Calculated properties

Within PBEsol, HfZrV2Si4 [Pmm2] (at a pressure of 5 GPa) is found to have a V/N of 14.8 Å^3/atom.

chalcopyrite AgInSe2 [I-42d] was studied in PBEsol, where its V/N equals 27.2 Å^3/atom. When it is measured, the volume is 27.27 Å³/atom (diffraction).

Cd3Hg3Be5ZnS12 [P31m] (-4.5% (0001) biaxial strain) was studied in r2SCAN, where its effective mass of electrons equals 0.18 m0.

Within PBEsol, dicobalt phosphide (Co2P) [Fm-3m] (+2.25% (001) biaxial strain) (remark: without LO-TO splitting) is found to have an ω_max(Γ) of 393 cm⁻¹.

Within HSE06, sodium bismuth titanate (NaBiTi2O6) [P4mm] is found to have a calculated lowest direct bandgap of 4.128 eV. Measurements on Na0.5Bi0.5TiO3 (alloy, R3c) find an optical gap of 3.03 eV (ceramic, UV-visible).

Within PBEsol+SOC, an isolated sheet of gallium telluride (GaTe) is found to have an EA of 3.81 eV.

NaAgS [Pnma] (at 8 GPa) was studied in LDA (VWN) (remark: doubtful: the gap is so narrow that the bands may be crossed or inverted), where its calculated lowest direct bandgap equals 0.074 eV.

Within PBEsol, MgZnSSe [P3m1] (-1.2% (0001) biaxial strain) is found to have a hole effective mass m_h* harmonically averaged over directions of 0.344 m0, an E(ε) − E(0) of 2.396 meV per atom and a direction-averaged in-plane stress σ_ip (positive for tension) of -1.358 GPa.